r2SCAN+D3(BJ) gives monoclinic F in C2/m, monoclinic (at 3 GPa) (remark: doubtful) a volume of 12 Å³/atom.

As measured, TiS2 (C2/m) has a volume of 39.12 Å³/atom (diffraction). MACE-MPA-0 (machine-learned potential) gives cubic titanium sulfide TiS2 in Pa-3, cubic a volume of 18 Å³/atom.

DFT (PBEsol) gives tetragonal calcium iron silicide CaFe2Si2 in I4/mmm, tetragonal (+1% uniaxial strain along [100]) a volume of 15 Å³/atom.

DFT (PBEsol) gives rhombohedral intermetallic Au2CuSn in R3m, rhombohedral a volume of 18 Å³/atom.

r2SCAN+D3(BJ) gives monoclinic hafnium indium nitride HfIn2N2 in Pm, monoclinic a volume of 16 Å³/atom.

DFT (LDA) gives monoclinic lead cadmium tin telluride PbCdSn2Te4 in P2/m, monoclinic a volume of 30 Å³/atom.

Experiment gives MgV2O6 (C2/m) a volume of 11.28 Å³/atom (diffraction). MACE-MPA-0 (machine-learned potential) predicts that orthorhombic magnesium vanadium oxide MgV2O6 in Amm2, orthorhombic has a volume of 16 Å³/atom.

TPSSh gives tetragonal AlBP2 in P-4m2, tetragonal (at 8 GPa) a volume of 15 Å³/atom.

PET-OMAD-S (machine-learned potential) predicts that tetragonal lead tin sulfide PbSnS2 in P4/nmm, tetragonal has a volume of 25 Å³/atom.

DFT (r2SCAN) predicts that rhombohedral CaSrBiAsO6 in R3, rhombohedral has a volume of 13 Å³/atom.

hybrid DFT (HSE06) predicts that rhombohedral Mg3ZnGe2O8 in R-3m, rhombohedral has a volume of 10 Å³/atom.

rVV10 gives trigonal tantalum tungsten molybdenum sulfide TaWMo2S8 in P3m1, trigonal a volume of 19 Å³/atom.